{"compound": "D023 zirconium trialuminide", "system": "at 15 GPa", "experiment": "ZrAl3 (I4/mmm) at ambient pressure: volume 17.26 Å³/atom (diffraction)", "method": "PET-OMat-S (machine-learned potential)", "volume per atom [Å3/atom]": 15.5}
{"compound": "hcp Ag", "space_group": "P63/mmc", "experiment": "volume 17.81 Å³/atom (diffraction)", "method": "PBE+D4", "volume per atom [Å3/atom]": 17.0}
{"compound": "monoclinic TaWS₂Te₂", "space_group": "No. 6", "method": "PBE+D3(BJ)", "volume per atom [Å3/atom]": 22.2}
{"compound": "monoclinic Sc₂YN₃", "space_group": "No. 12", "system": "+1% biaxial strain in the (001) plane", "method": "r²SCAN", "volume per atom [Å3/atom]": 12.7}
{"compound": "Cu2ZnSnS4", "space_group": "I-4", "experiment": "volume 20.02 Å³/atom (293 K, diffraction)", "method": "PET-OMat-S (machine-learned potential)", "volume per atom [Å3/atom]": 20.3}
{"compound": "orthorhombic ZnNi₇O₈", "space_group": "No. 38", "method": "PBE+U", "volume per atom [Å3/atom]": 11.1}
{"compound": "YSi", "space_group": "Pm-3m", "method": "PBE", "volume per atom [Å3/atom]": 22.1}
{"compound": "Cd3HgS4", "space_group": "P3m1", "system": "-1% uniaxial strain along [11-20]", "method": "MACE-MPA-0+D3(BJ) (machine-learned potential)", "volume per atom [Å3/atom]": 25.5}
{"compound": "tetragonal Ti₂ZrNbO₈", "space_group": "No. 115", "method": "PBEsol", "volume per atom [Å3/atom]": 10.2}
{"compound": "monoclinic Bi₄CrMo", "space_group": "No. 5", "method": "PBEsol", "volume per atom [Å3/atom]": 25.3}
{"compound": "orthorhombic InGa₂AsSb₂", "space_group": "No. 44", "method": "PBE", "volume per atom [Å3/atom]": 30.0}
{"compound": "B20 iron monosilicide", "method": "WC", "volume per atom [Å3/atom]": 10.8}
{"compound": "rock-salt germanium carbide", "space_group": "No. 225", "method": "PBE", "volume per atom [Å3/atom]": 10.6}
{"compound": "rhombohedral ordered Zn₀.₅Cd₀.₅SnO₃", "space_group": "No. 146", "system": "+3.6% uniaxial strain along [0001]", "method": "LDA", "volume per atom [Å3/atom]": 12.1}
{"compound": "rutile-type zirconia", "space_group": "No. 136", "system": "+2.4% biaxial strain in the (001) plane", "experiment": "unstrained ZrO2 (P21/c): volume 11.70 Å³/atom (diffraction)", "method": "PBE", "volume per atom [Å3/atom]": 13.5}
{"compound": "Ta2Nb3C5", "space_group": "P-6m2", "method": "PET-OMat-S (machine-learned potential)", "volume per atom [Å3/atom]": 11.7}
{"compound": "cubic SnNi₄Lu", "space_group": "No. 216", "system": "-0.5% biaxial strain in the (001) plane", "experiment": "unstrained SnNi4Lu (F-43m): volume 14.18 Å³/atom (diffraction)", "method": "MACE-MPA-0 (machine-learned potential)", "volume per atom [Å3/atom]": 14.2}
{"compound": "O3-nickel dioxide", "method": "LDA", "volume per atom [Å3/atom]": 10.1}
{"compound": "hexagonal nickel selenide", "space_group": "No. 194", "system": "at 7.5 GPa", "experiment": "NiSe (P63/mmc) at ambient pressure: volume 15.55 Å³/atom (diffraction)", "method": "PBEsol", "volume per atom [Å3/atom]": 14.0}
{"compound": "Al4C2Sn", "space_group": "R3m", "system": "at 4 GPa", "method": "PBE+D3(BJ)", "volume per atom [Å3/atom]": 14.6}
{"compound": "tetragonal ordered PbS₀.₅Se₀.₅", "space_group": "No. 123", "method": "PBE", "volume per atom [Å3/atom]": 28.5}
{"compound": "orthorhombic Ge₂SiC", "space_group": "No. 25", "system": "-2% uniaxial strain along [010]", "method": "PET-MAD-S 1.6 (machine-learned potential)", "remark": "doubtful: it relaxed to a cell whose proportions differ from the given one's by over 8%", "volume per atom [Å3/atom]": 15.8}
{"compound": "orthorhombic In₅CuS₄Se₄", "space_group": "No. 35", "system": "-3% uniaxial strain along [010]", "method": "r²SCAN", "volume per atom [Å3/atom]": 26.1}
{"compound": "TlInPAs", "space_group": "Pmm2", "method": "PET-OMat-S (machine-learned potential)", "volume per atom [Å3/atom]": 29.2}